First-principles data

LaCoO3 in No. 62, (001)-oriented surface, 5.4 Å film; HISS (remark: doubtful: this k-mesh is coarse for a metal); ionisation energy 7.2 eV
Hf2V3Fe in No. 166, Zr atom occupying a Hf lattice site (Zr(Hf)), 1 in 8; SOGGA; near-Fermi-level density of states (DOS, window half-width ≈ 0.4 eV) 1.007 states/eV per atom
HfPtS3Se in No. 6; PET-OMAD-S+D3(BJ) (machine-learned potential) (remark: doubtful: it relaxed to a cell whose proportions differ from the given one's by over 8%); volume per atom 19 Å^3/atom
BeHg3Zn2Te6 in Cm; r2SCAN; cell length a 16.37 angstrom; b lattice parameter 4.398 angstrom; length of lattice vector c 10.66 angstrom
In2Al3P4Sb in R3m, (11-20) surface, 4.1 Å film; LDA (remark: doubtful: it includes the strain energy of another functional's geometry); surface formation energy 0.7 J m-2
Nb3V3CoRh in No. 146; HISS; K0 226 GPa
RbBr in No. 160; PET-OMAD-S+D3(BJ) (machine-learned potential); K0 16 GPa; vs observed: RbBr (Fm-3m): bulk modulus 13.7 GPa (295 K, average of room-temperature measurements in Landolt-Börnstein)
RuCo2GeSi2 in No. 99, (110)-oriented surface, 8.1 Å film; PET-OMat-S (machine-learned potential); surface formation energy 0.9 J m-2
TiCrAl6 in P4/mmm; HSE06; near-Fermi-level density of states (DOS, window half-width ≈ 0.4 eV) 0.277 states/eV per atom; spin polarisation near the Fermi level -33.09 %; highest spin moment of any atom 3.273 Bohr magnetons
clinopyroxene MgGeO3 in No. 15, Au atom occupying a Mg lattice site (Au(Mg)) (site 1 of 2), 1 in 8; TASK; net spin magnetization integrated over the cell 1 Bohr magnetons; highest spin moment of any atom 0.574 Bohr magnetons
MgZn2O3 in No. 164, (11-20)-oriented surface, 6.0 Å film; r2SCAN; surface formation energy 1.9 J m-2
1T-NbTe2; r2SCAN+D3(BJ); cell length a 3.688 angstrom; length of lattice vector c 6.860 angstrom; D_calc 7.153 g/cm3; average nearest-neighbour interatomic distance 2.796 angstrom; average interlayer distance d 6.860 angstrom; vs observed: NbTe2 (P-3m1): a = 3.66 Å (nanostructure); NbTe2 (hexagonal): density 7.6 g/cm³ (298 K)
GaAlO3 in No. 8, N atom occupying an O lattice site (N(O)) (site 1 of 9), 1 in 27; r2SCAN; theoretical widest DOS gap near the Fermi level EF 2.223 eV; theoretical HOMO-LUMO energy gap ΔEHL 2.223 eV; vs observed: GaAlO3 (alloy, R-3c): band gap 6.45 eV (film, XPS energy-loss onset)
SrTeO4 in No. 13, (001)-oriented surface, 10.6 Å film; HSE06; surface formation energy 0.6 J m-2
Sn3Si3N8 in Pm; r2SCAN; Si3N4–Sn3N4 mixing energy (P63/m endmembers as reference) 132.4 meV per atom
MgGaAlSe2Te2 in No. 5; revM06; theoretical VBM–CBM gap 3.9 eV
CaCu2Ge in No. 194, (10-10)-oriented surface, 7.1 Å film; HSEsol; theoretical VBM–CBM gap 0.0 eV
Sc8AgGa2 in No. 12, neutral vacant Ga site (Va(Ga)), 33-atom cell, from the pure elements; PBEsol; formation energy E_f 1.8 eV
HfZrPd2Ge4 in No. 99; r2SCAN; near-Fermi-level density of states (DOS, window half-width ≈ 0.4 eV) 0.512 states/eV per atom
Al6As5Sb in No. 25; vdW-DF3-opt1; theoretical widest DOS gap near the Fermi level EF 0.896 eV; theoretical HOMO-LUMO energy gap ΔEHL 0.896 eV
Li2CeN2 in No. 164, (10-11)-oriented surface, 5.4 Å film; PBEsol; conduction band minimum below the vacuum level 2.0 eV
TiTaAl in No. 194, (10-10)-oriented surface, 7.9 Å film; PBEsol; surface formation energy 2.6 J m-2
Ti6CoGa2 in No. 189; HSE06; elastic stiffness coefficient c44 96.71 GPa; Poisson's ratio (Voigt–Reuss–Hill average) 0.276
PtSi3As2 in No. 1, Au atom occupying a Pt lattice site (Au(Pt)) (site 2 of 2), 1 in 6; optB88-vdW (remark: doubtful: it includes the strain energy of another functional's geometry); substitution energy E_sub 2.0 eV
Bi4S3OTe2 in C222; HSE06 (remark: doubtful: it includes the strain energy of another functional's geometry); Bi2O2Te–Bi2S2Te mixing energy (I4/mmm endmembers as reference) 79.76 meV per atom
In4Bi in No. 12, (010)-oriented surface, 4.7 Å film; HSE06 (remark: doubtful: it includes the strain energy of another functional's geometry); surface formation energy 0.4 J m-2
TiNi2 in No. 194; HSE06; theoretical VBM–CBM gap 0.0 eV
Ba2SrReO6 in No. 148, neutral vacant Ba site (Va(Ba)), 30-atom cell; r2SCAN+rVV10; net spin magnetization integrated over the cell 0.917 Bohr magnetons; highest spin moment of any atom 0.306 Bohr magnetons
TiFeCoGa in No. 216, (110)-oriented surface, 8.1 Å film; LDA (remark: doubtful: it includes the strain energy of another functional's geometry); surface formation energy 2.9 J m-2
BaMnN3 in No. 63; r2SCAN; E_form -0.6 eV per atom
anatase TiO2 in No. 141, P atom occupying an O lattice site (P(O)), 1 in 20; SevenNet-0 (machine-learned potential); substitution energy E_sub 6.5 eV
TiNb2Sb in No. 131; HSE12; near-Fermi-level density of states (DOS, window half-width ≈ 0.4 eV) 0.715 states/eV per atom